Calculated properties

Crystal	Space group	System	Theory	Remark	Result	observed
SrCu2SiSe4	I-42m	fixed CaCu2SiSe4 cell	r²SCAN	without LO-TO splitting	top optical phonon 433 cm⁻¹	-
MgGeZn2S2O2	Pmm2	-	HSE06	-	highest zone-centre vibration of the computed cell 529.5 cm⁻¹	-
hexagonal Na3P	P63/mmc	-	TM	-	volume 22.5 Å³ per atom	volume = 23.32 Å³/atom (165 K, diffraction)
GaSi5	P-6m2	-	HSE06	doubtful: it includes the strain energy of another functional's geometry	energy of formation 0.57 eV per atom	-
Sr2Pt2Al	Immm	-	r²SCAN	-	calculated band gap 0.00 eV	-
Sn3Ge3Se3STe2	Cm	-	PBEsol	doubtful: the cells may differ in a second way, such as a distortion that only some of them made, so their differences needn't come from the stated change	lattice constant a 18.25 Å; β of the conventional cell 104.3 °	-
TiCu3	Pmmn	-3% uniaxial strain parallel to [010]	r²SCAN	-	lattice constant a 4.296 Å; lattice constant b 5.221 Å; lattice constant c 4.450 Å; density 7.934 g/cm³; mean distance to the nearest neighbour 2.524 Å; shortest distance from Ti to its first shell of neighbours 2.557 Å	-
Hf3TiC2Ge2	P3m1	-	PET-OMat-S (machine-learned potential)	-	elastic constant C44 113.1 GPa; Poisson's ratio (Hill average) 0.239; longitudinal speed of sound in a polycrystal 5.205 km/s; transverse speed of sound in a polycrystal 3.048 km/s; elastic Debye temperature 404.4 K	-
ordered La2GeBr1.5Cl0.5	Cm	-	HSE06+D3(BJ)	-	calculated band gap 0.69 eV	-
Ti2Al	P63/mmc	-	rev-vdW-DF2	-	lowest optical phonon at the zone centre (negative if imaginary) 122.4 cm⁻¹	-
ordered Sn0.1Ge0.9	I-4m2	-	optPBE-vdW	-	energy of formation 0.02 eV per atom	-
tantalum(V) oxide (Ta2O5)	Cmmm	under 6 GPa	HSE06	-	calculated band gap 3.74 eV	Ta2O5 (Amm2) at ambient pressure: band gap = 4.0 eV (powder, diffuse reflectance)
ordered Hf0.25Zr0.75C	Pm-3m	fixed HfNb3C4 cell	r²SCAN	-	mean distance to the nearest neighbour 2.258 Å; mean distance from the Zr site to its 6 nearest neighbours 2.258 Å	-
Cu3SbTe4	P-43m	-	r²SCAN	-	density 6.117 g/cm³; mean distance to the nearest neighbour 2.598 Å; lattice constant a 6.067 Å; mean distance from Te to its 4 nearest neighbours 2.633 Å	-
KMg2Cd2P3	R-3m	-	LDA	-	calculated band gap 0.63 eV	-
Pd3ZnO6	Cmmm	-	PET-OMat-S (machine-learned potential)	-	volume 11.3 Å³ per atom	-